DFT results

We ran SevenNet-l3i5 (machine-learned potential) on cubic IrMoNbTi [F-43m] and found that its volume is 16.2 Å^3/atom.
We ran PBEsol on wurtz-stannite Cu2S4SiZn (at 5 GPa) and found that its volume is 16.7 Å^3/atom. In the lab, Cu2S4SiZn (Pmn21) at ambient pressure shows a volume of 18.26 Å³/atom (296 K, diffraction).